ScRuZn2 (space group I4/mmm); HSEsol; computed bandgap: 0.00 eV
Cs₄Sn₃PbSb₄ (space group P3m1, trigonal), -2.4% biaxial (101̄0) strain at constant perpendicular cell length; GW (G0W0 from r2SCAN); computed bandgap: 0.44 eV
ZrMo₂N₃ (space group P4/nmm, tetragonal); HISS; computed bandgap: 0.00 eV
MnGa₄ (space group Im3̄m, cubic), -1% (001) biaxial strain; r2SCAN+rVV10; computed bandgap: 0.00 eV; vs measured: unstrained MnGa4 (Im-3m): band gap = 0 eV (a metal, no gap)